[rSCAN] half-Heusler TiFeSb (remark: doubtful): magnetic moment = 0.3 μB per atom
[AM05] L10 NiFe, (001) in-plane biaxial strain of -1.5%: magnetic moment = 1.6 μB per atom; vs measured: unstrained Fe0.5Ni0.5 (alloy, Fm-3m): saturation moment per atom = 1.69 μB (experimental value quoted from Swartzendruber et al.)
[PBE+U] Ag1 Co1 F6 Rh1 (P4₂nm): magnetic moment = 0.3 μB per atom
[LDA] NaFeO2 (R-3m), spins alternating (11-20) planes: magnetic moment = 0.0 μB per atom
[LDA+U] MnRh2O4 (Fd-3m): magnetic moment = 0.0 μB per atom
[GGA-PBE] B1 Mg8 Ni4 (Fd3̄m): magnetic moment = 0.0 μB per atom
[LDA (VWN)] Ba2 O6 Ru1 Sn1 (Fm3̄m): magnetic moment = 0.2 μB per atom
[GGA-PBE] As1 Fe1 S1 Y1 (P4/nmm), in the unit cell of FeBiAsS: magnetic moment = 0.5 μB per atom
[PBE+U] Ba1 Hf2 Ni2 O8 (R3̄): magnetic moment = 0.0 μB per atom
[r²SCAN+rVV10] Co1 Cu1 Ni1 Ti1 (P4mm), in the unit cell of TiCoCuAl: magnetic moment = 0.5 μB per atom
[RPBE] O6 Ru1 Sr2 Zr1 (P4/mmm), at 8 gigapascals (remark: doubtful): magnetic moment = 0.2 μB per atom
[PBE+D2] Mn2 O5 Sb2 (P3̄m1): magnetic moment = 1.1 μB per atom